Formula; Space group; Case; Method; Result; lab value
Pd; Fm-3m; -3% biaxial strain in the (110) plane; PBEsol; "ρ 12.40 g/cm3; average nearest-neighbour interatomic distance 2.657 Å; minimum first-shell distance around Pd 2.657 Å; longest Pd bond length in the first coordination shell 2.854 Å; lattice strain Δd/d_0 of the (110) planes 4.216 %"; unstrained Pd (Fm-3m): density = 12.02 g/cm³ (wrought metal)
AlGa2YP4; Pm; -; PBEsol; "ρ 3.481 g/cm3; average nearest-neighbour interatomic distance 2.388 Å; cell length a 6.490 Å; unit-cell parameter b 3.945 Å; c lattice constant 7.068 Å; angle between the a and c axes of the conventional cell 90.70 degrees"; -
ZrHf2SiSe8; Cm; -; PBE; "ρ 5.567 g/cm3; average nearest-neighbour interatomic distance 2.525 Å; cell length a 22.52 Å; unit-cell parameter b 3.858 Å; c lattice constant 7.609 Å; angle between the a and c axes of the conventional cell 90.35 degrees"; -
ZnHgPb6S8; P2/m; -; PBE; "ρ 6.836 g/cm3; average nearest-neighbour interatomic distance 2.653 Å; cell length a 7.366 Å; unit-cell parameter b 4.296 Å; c lattice constant 13.90 Å; angle between the a and c axes of the conventional cell 102.9 degrees"; -
NiZrO3; R-3; -; PBEsol; "ρ 5.920 g/cm3; average nearest-neighbour interatomic distance 2.036 Å; cell length a 5.298 Å; c lattice constant 13.70 Å; mean bond length between the Ni site and its 6 nearest neighbours 2.074 Å"; -
MoVN2; P4/mmm; -; PBEsol; "ρ 7.846 g/cm3; average nearest-neighbour interatomic distance 2.092 Å; cell length a 2.975 Å; c lattice constant 4.183 Å; mean bond length between the V site and its 6 nearest neighbours 2.099 Å"; -
VFeO3; R3c; -; PBEsol; "ρ 5.328 g/cm3; average nearest-neighbour interatomic distance 1.898 Å; cell length a 4.921 Å; c lattice constant 13.80 Å; mean bond length between the Fe site and its 6 nearest neighbours 2.054 Å"; -
rock-salt SnTe; -; -; PBEsol; "ρ 6.612 g/cm3; average nearest-neighbour interatomic distance 3.139 Å; cell length a 6.278 Å; mean bond length between the Te site and its 6 nearest neighbours 3.139 Å"; density = 6.45 g/cm³ (298 K), a = 6.313 Å (300 K)
GaCr3O; Pm-3m; -; PBEsol; "ρ 7.407 g/cm3; average nearest-neighbour interatomic distance 2.049 Å; cell length a 3.784 Å; mean bond length between the O site and its 6 nearest neighbours 1.892 Å"; -
Ga4TeSe3; P-3m1; P-3m1 order with 17% unlike pairs; PBE+D3(BJ); "ρ 5.146 g/cm3; average nearest-neighbour interatomic distance 2.492 Å; cell length a 3.856 Å; c lattice constant 32.24 Å"; -
fcc Cu; -; -; r2SCAN; "ρ 9.187 g/cm3; average nearest-neighbour interatomic distance 2.533 Å; cell length a 3.582 Å; shortest interatomic distance involving Cu 2.533 Å"; density = 8.9 g/cm³ (fcc), a = 3.615 Å (ccp)
CdBa2B6O12; R-3; -; PBE; "ρ 3.967 g/cm3; average nearest-neighbour interatomic distance 1.545 Å; cell length a 7.232 Å; c lattice constant 17.85 Å; mean bond length between the Cd site and its 6 nearest neighbours 2.363 Å"; a = 7.143, c = 17.405 Å (X-ray diffraction)
Al6NAs5; P3m1; -; LDA; "ρ 3.751 g/cm3; average nearest-neighbour interatomic distance 2.299 Å; cell length a 3.854 Å; c lattice constant 18.94 Å; mean bond length between the N site and its 4 nearest neighbours 2.170 Å"; -
RuSnSr2O6; I4/m; -; PBEsol; "ρ 6.435 g/cm3; average nearest-neighbour interatomic distance 2.108 Å; cell length a 5.587 Å; c lattice constant 8.117 Å; mean bond length between the Ru site and its 6 nearest neighbours 1.991 Å"; -
Ta2PbBa3O9; P-3m1; -; PBEsol; "ρ 7.912 g/cm3; average nearest-neighbour interatomic distance 2.178 Å; cell length a 5.913 Å"; -
AlB2Sb3; P3m1; -; rVV10; "ρ 5.522 g/cm3; average nearest-neighbour interatomic distance 2.422 Å; cell length a 3.739 Å; c lattice constant 20.56 Å; mean bond length between the Sb site and its 3 nearest neighbours 2.465 Å"; -